Simulation summary

compound; space group; case; functional; calculated energy band gap [eV]; observed
GaAlAs2; P3m1; at 4 GPa; DFT-PBEsol; 0.95; -
Ti; P6/mmm; at 6 GPa; DFT-PBE; 0.00; Ti (P63/mmc) at ambient pressure: band gap 0 eV (a metal, no gap)
TiRuGe; P4/nmm; -; DFT-PBE; 0.00; -
rutile RuO2; -; -; PW91; 0.00; band gap 0 eV (a metal, no gap)
cubic AuCs; Pm-3m, no. 221; under biaxial strain of +2.4% in the (110) plane, other dimensions fixed; HSE06@PBE; 1.06; unstrained AuCs (Pm-3m): optical gap 2.6 eV (optical absorption)
HfTaC2; P4/mmm; 1 + 1 superlattice; PW91; 0.00; -
rock-salt SrSe; -; +1.5% axial strain along [001] at fixed cross-section; hybrid DFT (HSE06); 3.05; unstrained SrSe (NaCl type, Fm-3m): optical gap 3.73 eV (300 K, absorption edge)
rhombohedral GaScN2; R-3m, no. 166; in the unit cell of ScInN2; DFT (LDA); 1.38; -
L12 InPt3; -; -; WC; 0.00; band gap 0 eV (Cu3Au type, a metal, no gap)
brucite MgH2O2; P-3m1, no. 164; at 6 GPa; r2SCAN+D4; 5.84; -
zinc-blende GaAs; F-43m; at 6 GPa; HSE06@PBE; 1.90; GaAs (zincblende, F-43m) at ambient pressure: band gap 1.42 eV (297 K, earlier measurement quoted from literature)
D022 TaAl3; I4/mmm; -; vdW-DF; 0.00; band gap 0 eV (metallic, no gap)
c-BN; -; under biaxial strain of +3% in the (001) plane, other dimensions fixed; HSE06@PBE; 5.27; unstrained BN (cubic, F-43m): band gap 6.4 eV
rhombohedral AlLaO3; -; ε_biax = +0.5% in the (0001) plane; PBE0@PBE; 6.70; unstrained AlLaO3 (perovskite, R-3c): band gap 5.6 eV
tetragonal Cd2TeS; P-4m2, no. 115; -; PBE0; 1.95; -
trigonal Zr2TiN3; P-3m1, no. 164; -; DFT (r2SCAN); 0.00; -
trigonal Mg2CaSb2; P-3m1, no. 164; under biaxial strain of +1% in the (0001) plane, other dimensions fixed; optB88-vdW; 0.81; -
delafossite InCuO2; -; at 3 GPa; DFT (r2SCAN); 0.82; -
delta-Ni2Al3; -; -; WC; 0.00; -
trigonal BeMgSe2; P3m1, no. 156; -; HSE06@PBE; 3.62; -
tetragonal CaLi; P4/mmm, no. 123; -; DFT (r2SCAN); 0.00; -
trigonal GaCaSiH; P3m1, no. 156; in the unit cell of SrGaSiH; DFT-PBE; 0.42; -
cubic LiI; Fm-3m, no. 225; +2% uniaxial deformation along [001]; DFT (r2SCAN); 4.94; unstrained LiI (NaCl structure, Fm-3m): band gap 6.1 eV
Ca3MgO4; Pm-3m; -; DFT (LDA); 3.43; -
trigonal Zn2STe; P3m1, no. 156; at 1 GPa; PBE0@PBE; 1.86; ZnS0.5Te0.5 (alloy) at ambient pressure: band gap 2.36 eV
cubic Rb4I3F; Pm-3m, no. 221; -; HSE06@PBE; 5.06; -
cubic AuScSi; F-43m, no. 216; -; GW (G0W0 from PBE); 0.50; -
antifluorite Li2Se; Fm-3m; +1% biaxial strain in the (111) plane; PBE0; 4.85; -
Hf2CuAl; Fm-3m; -; DFT (r2SCAN); 0.00; -
cubic CdSr3O4; Pm-3m, no. 221; -; DFT-PBEsol; 0.58; -
orthorhombic WNbC; Pmn2_1, no. 31; -; DFT-PBEsol; 0.00; -
cubic BaF2; Fm-3m; at 10 GPa; PBEsol+D3(BJ); 7.36; BaF2 (Fm-3m) at ambient pressure: band gap 10.6 eV